Simulation summary

| Compound | Symmetry | Theory | Result | lab value |
|---|---|---|---|---|
| (001) Hf₃Mn₂Ga₆ surface | Pmmn, no. 59 | DFT (r2SCAN) | E_surf 1.6 J/m² | - |
| CaHfO3 | Cmcm | Boltzmann equation in r2SCAN | off-diagonal share of the lattice thermal conductivity at room temperature from r2SCAN Boltzmann transport 4.10 %; anisotropy factor κ_lat(max)/κ_lat(min) at room temperature from the BTE with the r2SCAN meta-GGA 3.10; smallest eigenvalue of the κ_L tensor at room temperature (r2SCAN-BTE) 4.45 W m⁻¹ K⁻¹; r2SCAN average phonon linewidth-to-frequency ratio at room temperature 2.3 %; r²SCAN-calculated mean κ_ph at room temperature 8.57 W m⁻¹ K⁻¹ | - |
| Sc4GeSe3 | I4/mmm | DFT (r2SCAN) | r2SCAN resistivity of a square wire of width 8 nm at room temperature, including any spin-orbit correction 34.5 μΩ·cm; r2SCAN Drude scattering time τ of electrons at room temperature, including any SOC correction 11.4 fs; r2SCAN Ziman electron-phonon resistivity at 77 K, SOC-corrected where applicable 3.08 μΩ·cm; plasma frequency ω_p (r²SCAN, with any spin-orbit correction) 4.22 eV; (1/ρ)(dρ/dT) of the phonon-limited resistivity at room temperature in r2SCAN with any SOC correction 0.372 % per K; ratio of the resistivity along the least conductive direction to that along the most conductive 1.33 | - |
| orthorhombic bismuth tungstate | Pca2₁, no. 29 | r2SCANh | formation enthalpy -1.8 eV/atom | formation enthalpy -1441 kJ/mol (oxide-melt solution calorimetry) |